tetragonal GaMg (P4/mmm)
functional: r²SCAN
real permittivity ε′ at 633 nm: -9.2
Im(ε) at 633 nm: 12

monoclinic CePbNa2Se4 (P2/m)
functional: r2SCAN+rVV10
density of states effective mass for electrons: 31 m_e
conduction band effective density of states Nc at room temperature: 4.3e+21 per cm³
energy offset of the second conduction band from the first: 0.00 eV
hole effective mass: 1.1 m_e
hole DOS mass mdh: 2.3 m_e
valence band effective density of states Nv at room temperature: 8.8e+19 per cm³

Pd5PbSi (P4/mmm)
functional: r²SCAN
free-carrier plasma energy without interband screening: 3.36 eV
smallest principal value of unscreened ħω_p: 3.28 eV
−Re(ε)/Im(ε) at a wavelength of 633 nm: 0.37
total solar absorptance of an opaque surface: 36 %
fraction of daylight transmitted by a 10-nm-thick film: 21 %
width of the photon-energy range with hyperbolic dispersion: 0.00 eV

monoclinic Zn2Ba2ClF7 (P2_1/m)
functional: r²SCAN
EFG tensor eigenvalue Vzz for Cl: 9.33 ×10²¹ V/m²
EFG asymmetry (Cl): 0.18
Cl quadrupolar coupling magnitude: 18.4 MHz
position of the highest-frequency peak in the chlorine NQR spectrum: 9.26 MHz

Gd2CoSiI2 (P3m1)
functional: r2SCAN+rVV10
magnitude of the spin contribution to the gadolinium magnetic moment in the presence of SOC: 7.11 μ_B
magnitude of the spin contribution to the cobalt magnetic moment in the presence of SOC: 1.08 μ_B
total spin moment (SOC included): 13.65 μB per formula unit

Cs2PtO2 (I4/mmm)
functional: r2SCAN+rVV10
in-plane (ab) electron effective mass: 46 m_e
effective electron mass in the c direction: 41 m_e

tetragonal Pd2BaGeAs (I4/mmm)
functional: r²SCAN
width of the photon-energy range with hyperbolic dispersion: 0.00 eV
avg. Im ε_inter for λ from 800 to 2500 nm: 26

orthorhombic Ga4Pd5La2 (Fmmm)
functional: r²SCAN
Ga quadrupolar coupling magnitude: 35.5 MHz
position of the highest-frequency peak in the gallium NQR spectrum: 18.0 MHz

tetragonal Ni2GdAs2 (I4/mmm)
functional: r²SCAN
volume dependence of the magnetic moment, ∂ln m/∂ln V: 0.05
bulk modulus under hydrostatic loading: 123 GPa

triclinic CuSnS2O8 (P-1)
functional: r²SCAN
density of states effective mass for electrons: 11 m_e
conduction band effective density of states Nc at room temperature: 9.8e+20 per cm³
energy difference from the first conduction band to the next with the same spin: 2.54 eV
hole effective mass: 10 m_e
hole DOS mass mdh: 6.8 m_e
valence band effective density of states Nv at room temperature: 4.4e+20 per cm³

tetragonal Mn2LaSi2 (I4/mmm)
functional: r²SCAN
largest on-site spin moment (sphere-integrated): 3.53 μ_B
experiment: ordered moment = 2.74 μB (for Mn, 4.2 K, neutron powder diffraction)

trigonal Y3Sb2P (P-3m1)
functional: r2SCAN+rVV10
volume per atom: 27.1 Å3/atom

Ruddlesden-Popper Zr2Ba3S7 (I4/mmm)
functional: r2SCAN+rVV10
density of states effective mass for electrons: 0.74 m_e
conduction band effective density of states Nc at room temperature: 1.6e+19 per cm³
energy offset of the second conduction band from the first: 0.06 eV
hole effective mass: 1.1 m_e
hole DOS mass mdh: 1.9 m_e
valence band effective density of states Nv at room temperature: 6.5e+19 per cm³

tetragonal Pd2GdGe2 (I4/mmm)
functional: r²SCAN
number of 4s electrons per germanium atom in filled states: 1.3
EF-referenced center of mass of the occupied Ge 4s partial DOS: -9.28 eV
number of 4p electrons per germanium atom in filled states: 2.9
EF-referenced center of mass of the occupied Ge 4p partial DOS: -3.46 eV

orthorhombic AlBa3S4Cl (Pnma)
functional: r2SCAN+rVV10
stiffness coefficient c11: 71.6 GPa
stiffness coefficient c12: 29.6 GPa
stiffness coefficient c13: 29.0 GPa
stiffness coefficient c22: 93.3 GPa
stiffness coefficient c23: 35.3 GPa
stiffness coefficient c33: 67.7 GPa

TaRuRhAl (F-43m)
functional: r²SCAN
R(450 nm): 45 %
R(550 nm): 47 %
R(633 nm): 46 %
R(650 nm): 46 %

trigonal Pd4Mg2Sc3 (P-3m1)
functional: r²SCAN
interband part of Im ε(ω) at a photon energy of 0.5 eV: 129
interband part of Im ε(ω) at a photon energy of 0.75 eV: 68
interband part of Im ε(ω) at a photon energy of 1 eV: 37
interband part of Im ε(ω) at a photon energy of 1.25 eV: 19
interband part of Im ε(ω) at a photon energy of 1.5 eV: 11
interband part of Im ε(ω) at a photon energy of 2 eV: 8.6

orthorhombic Au2Pt2Ba5 (Cmce)
functional: r²SCAN
Ba 5d projected DOS at the Fermi level (states/eV per Ba atom): 0.54
Pt 5d projected DOS at the Fermi level (states/eV per Pt atom): 0.080
Au 5d projected DOS at the Fermi level (states/eV per Au atom): 0.021

rhombohedral AgLi2Ge (R-3m)
functional: r²SCAN
free-carrier plasma energy without interband screening: 4.48 eV
smallest principal value of unscreened ħω_p: 2.37 eV
lowest plasmon energy ħω_pl: 13.00 eV
−Re(ε)/Im(ε) at a wavelength of 633 nm: 1.1
total solar absorptance of an opaque surface: 42 %
fraction of daylight transmitted by a 10-nm-thick film: 57 %

monoclinic Be2RbBr5 (C2)
functional: r2SCAN+rVV10
CBM effective mass: 0.38 m_e

cubic Al16Os7Zr6 (Fm-3m)
functional: r²SCAN
unscreened plasma frequency: 2.02 eV
√⟨v_F²⟩: 2.03 ×10⁵ m/s
electrical resistivity times electron MFP: 28.8 ×10⁻¹⁶ Ω m²

Ca2MgIr4Ge3 (P-4m2), 193Ir Mössbauer spectrum
functional: r²SCAN
mean isomer shift δ with respect to metallic iridium: 0.33 mm/s

hexagonal In3La10Sb3 (P-62m)
functional: r²SCAN
magnetic moment: 0.00 Bohr magnetons per atom

monoclinic CaB3O7H3 (P2_1/c)
functional: HSE06
calculated band gap: 7.73 eV